First-principles data

| compound | symmetry | method | result | measured |
|---|---|---|---|---|
| stannite-type Cu2Se4SnZn | - | r²SCAN+rVV10 | volume 22.8 Å³/atom | volume 22.93 Å³/atom (diffraction) |
| orthorhombic niobium iodide NbI3 | Pmmn | r²SCAN+rVV10 | volume 36.0 Å³/atom | - |
| Li3V3O8 | R-3m | r²SCAN+U | calculated band gap E_g 0.00 eV | - |
| orthorhombic intermetallic BaGa2 | Imma | r2SCAN | formation enthalpy -0.54 eV per atom | - |
| NiFeBr2Cl2 | Imma | r²SCAN+U | max. atomic moment 3.60 μB; magnetization 0.00 T; ferromagnetic stabilization energy relative to the lowest competing magnetic order -1.5 meV per magnetic atom | - |
| K3As11 | R3 | r²SCAN+rVV10 | formation enthalpy -0.25 eV per atom | - |
| LiCrSiO4 | Imma | r²SCAN+U | magnetization 0.00 T; ferromagnetic stabilization energy relative to the lowest competing magnetic order -49 meV per magnetic atom | - |
| orthorhombic nickel oxide Ni3O4 | Cmmm | r²SCAN+U+rVV10 | max. atomic moment 1.66 μB; magnetization 0.00 T; ferromagnetic stabilization energy relative to the lowest competing magnetic order -109 meV per magnetic atom | - |
| monoclinic As2O7Ti | C2/c | HSE06 | calculated lowest direct bandgap 4.81 eV | - |
| tetragonal sodium lithium sulfide NaLiS | P4/nmm | QSGW with the vertex | E_g (QSGW with vertex corrections) 5.53 eV; lowest direct QP bandgap (QSGW incl. vertex correction) 5.53 eV | - |
| K3InBr4 | Pm-3m | r²SCAN+rVV10 | volume 34.9 Å³/atom | - |
| monoclinic lithium manganese iron fluoride LiMn3FeF10 | C2 | PBE | formation enthalpy -2.35 eV per atom | - |
| tetragonal cesium manganese fluoride Cs2MnF5 | P4/mmm | r2SCAN | incompressibility 23 GPa | - |
| KNaSO4 | I-4 | r2SCAN | formation enthalpy -1.94 eV per atom | - |
| tetragonal intermetallic BaPtSn3 | I4mm | r2SCAN | magnetic moment 0.00 μB/atom | - |
| orthorhombic O5PbSiTi | Fmmm | HSE06 | calculated lowest direct bandgap 4.13 eV | - |
| Pt3Tl4Bi2 | I4/mcm | r2SCAN | volume 24.6 Å³/atom | - |
| BN | F-43m | PBE | magnetic moment 0.00 μB/atom | - |
| hexagonal titanium chromium germanide TiCrGe | P-62m | r²SCAN+rVV10 | formation enthalpy -0.46 eV per atom | - |
| triclinic sodium vanadium oxide Na5V3O8 | P1 | r2SCAN | volume 10.6 Å³/atom | - |
| tetragonal GeP | - | r²SCAN+D4 | volume 17.6 Å³/atom | GeP (C2/m): volume 20.75 Å³/atom (90 K, diffraction) |
| YBr | R-3m | r²SCAN+D4 | magnetic moment 0.43 μB/atom | - |
| cubic intermetallic Mg3Ag4Sn5 | P-43m | PBE | crystal density 6.30 g/cc; cohesion energy 2.65 eV per atom; total density of states (TDOS) at E_F 0.34 per eV per atom | - |
| rhombohedral AsBiTe3 | R3m | r²SCAN+D4 | calculated band gap E_g 0.61 eV | - |